DFT results

## cubic Zr3VO8 (Pm-3m)
r2SCAN results
density of states within about 0.4 eV of the Fermi energy: 0.220 states/eV per atom
near-EF spin polarization: 97.08 %
largest local spin magnetic moment μ_spin: 0.989 μB

## orthorhombic PtHgPb (Imma), at the lattice parameters of PtAlPb
LDA results
average nearest-neighbor distance: 2.693 Å
Hg-site bond length averaged over the 12 nearest neighbours: 2.984 Å

## rhombohedral NaBiO2 (R-3m)
r2SCAN results
remark: doubtful: it includes the strain energy of another functional's geometry
energy difference ΔE with respect to the P4mm phase: 153.5 meV per atom

## NaCl, +1% uniaxial strain parallel to [001]
PET-MAD-S 1.6 (machine-learned potential) results
average volume per atom: 22.1 Å3/atom
experimental value: unstrained NaCl (Fm-3m): volume 22.19 Å³/atom (diffraction)

## Heusler FeCo2In (Fm-3m), at 3 GPa
PET-OMat-S (machine-learned potential) results
frequency of the lowest Γ-point optical mode (negative values denote imaginary frequencies): 177.7 cm⁻¹

## tetragonal La2FeAlO6 (P4/mmm)
PBE results
remark: doubtful
average volume per atom: 11.2 Å3/atom

## ZrGe5N8 (R-3m)
PBE results
effective mass of electrons: 0.10 mₑ

## tetragonal Ta2NbC3 (I4/mmm), under +4.5% shear between [100] and [001]
LDA results
theoretical Eg: 0.00 eV